Computed values

Formula & Space group & System & expt. & Method & Remark & Result \\
\hline
Ga₃In₂P₃Te₃ & Pmm2, #25 & - & - & LDA & - & cell volume per atom 25.7 Å³ per atom \\
BGaP₄Sb₂ & Pm, #6 & - & - & LAK & doubtful: it includes the strain energy of another functional's geometry & ΔHf -0.07 eV/atom \\
MgGa4P4S & R3m & on the lattice of CdGa4P4S & - & r2SCAN & without LO-TO splitting & maximum zone-center phonon frequency (no LO-TO splitting) 403 1/cm \\
Al4As3Bi & P-43m & - & - & r2SCAN & - & cell volume per atom 24.9 Å³ per atom \\
LaPd₂Sb₂Sr & P-3m1, #164 & - & - & r2SCAN & - & unit cell dimension a 4.574 Å; c lattice constant 8.779 Å; crystal density 7.130 g/cm³; average nearest-neighbor distance 2.902 Å \\
BeCd₄S₄Se & R3m, #160 & - & - & SG4 & - & harmonic average of the effective mass of holes over crystal directions 0.351 m_e \\
wurtzite SeZn & - & - & volume 22.39 Å³/atom (diffraction) & Stillinger-Weber (force field) & - & cell volume per atom 22.8 Å³ per atom \\
S₂V & R3m, #160 & ε = -3.6% along [1-100], all other strain components zero & - & HSE06+D3(BJ) & - & maximum spin magnetic moment on a single atom 0.985 Bohr magnetons; strain-induced change in total energy 14.45 meV atom⁻¹; uniaxial stress σ (positive in tension) -8.173 GPa \\
AgCuGaIr & F-43m, #216 & constrained to the IrPdCuGa lattice & - & HSEsol+SOC & - & calculated VBM–CBM gap 0.00 eV \\
Al₂SeY₂ & R-3m, #166 & constrained to the Y₂Ga₂Se lattice & - & r2SCAN & - & electron-phonon resistivity at 300 K 36.6 μΩ-cm \\
As₃Ge₂HgMgP & P1, #1 & - & - & PBEsol & without LO-TO splitting & maximum zone-center phonon frequency (no LO-TO splitting) 360 1/cm \\
Cs₂F₆Pb & P-3m1, #164 & - & - & HSE06 & - & ΔHf -2.51 eV/atom \\
Cu₆TaTi₂ & P6/mmm, #191 & - & - & PET-MAD-S 1.6 (machine-learned potential) & - & minimum optical phonon frequency ω_min at the Γ point (imaginary modes negative) 41.32 1/cm \\
CrNbO₆Sr₂ & C2/m, #12 & +1% [010] uniaxial strain & - & r2SCAN & not the ground state & magnetic moment 0.30 μ_B/atom \\
chalcopyrite CuGaSe₂ & - & - & band gap 1.68 eV (chalcopyrite, 300 K) & HISS & - & calculated VBM–CBM gap 1.97 eV \\
InO₆Sc₃Y₂ & C2/m, #12 & - & - & PBEsol & - & aggregate compressional wave velocity VP 6.424 km s⁻¹; transverse wave speed cT in a polycrystalline solid 3.277 km s⁻¹; Debye temperature derived from elastic moduli 434.0 K \\
Se₄SnTi & C2/m, #12 & +2.4% biaxial strain in (100), no Poisson relaxation & - & rVV10 & without LO-TO splitting & maximum zone-center phonon frequency (no LO-TO splitting) 239 1/cm \\
Ba₂Er₂O₅ & C2/m, #12 & - & - & PBEsol & - & ΔHf -3.04 eV/atom \\
BNaO₄Ti & I-4, #82 & - & - & PBEsol & - & total (electronic + ionic) dielectric constant 8.1 \\
CuGeInO₆Si & R3, #146 & - & - & SevenNet-0 (machine-learned potential) & - & ΔHf -1.52 eV/atom \\
S₃Sn₂Te & R-3m, #166 & - & - & PBEsol+D3(BJ) & - & ΔHf -0.45 eV/atom \\
scheelite-type CaMoO4 & I41/a & - & highest zone-centre phonon 880 cm⁻¹ (scheelite, powder, Raman) & HSE06 & without LO-TO splitting & maximum zone-center phonon frequency (no LO-TO splitting) 927 1/cm \\
KScCdF6 & P312 & - & - & r2SCAN & without LO-TO splitting & maximum zone-center phonon frequency (no LO-TO splitting) 481 1/cm \\
PRh₄Si & R-3m, #166 & - & - & PBEsol & without LO-TO splitting & maximum zone-center phonon frequency (no LO-TO splitting) 384 1/cm \\
PtS₂SnTe₂ & P2/m, #10 & -1.2% [100] uniaxial strain & - & rVV10 & doubtful: it relaxed to a cell whose proportions differ from the given one's by over 8%; without LO-TO splitting & maximum zone-center phonon frequency (no LO-TO splitting) 276 1/cm \\
Pb2TiSe2S2 & Fmm2 & on the lattice of Cd2TiSe2S2 & - & r2SCAN & - & D(E) averaged from about 0.2 eV below to about 0.2 eV above EF 0.115 states/eV per atom \\
As₅B₄Ga & Cm, #8 & - & - & r2SCAN & - & cell volume per atom 15.3 Å³ per atom \\
AgMoPt₂ & P4/mmm, #123 & - & - & EAM (force field) & - & arithmetic mean of the Voigt and Reuss shear moduli 40.53 GPa; Hill-averaged Young's modulus 111.9 GPa; single-crystal elastic constant C11 257.1 GPa; single-crystal elastic constant C12 101.0 GPa; single-crystal elastic constant C13 133.5 GPa; single-crystal elastic constant C33 171.7 GPa \\
Pb4CdSnTe6 & P-3m1 & - & - & N12 & - & cell volume per atom 32.5 Å³ per atom \\
Sc4Co & I4/m & - & - & MACE-MPA-0 (machine-learned potential) & - & single-crystal elastic constant C44 25.30 GPa; Poisson's ratio (Voigt–Reuss–Hill average) 0.335; aggregate compressional wave velocity VP 4.705 km s⁻¹; transverse wave speed cT in a polycrystalline solid 2.345 km s⁻¹; Debye temperature derived from elastic moduli 284.3 K \\
AsBaBiO₆ & P312, #149 & - & - & r²SCAN+D3(BJ) & - & ΔHf -1.72 eV/atom \\
LiLu₂O₆Ru & P2₁/c, #14 & - & - & SOGGA & - & maximum spin magnetic moment on a single atom 1.915 Bohr magnetons \\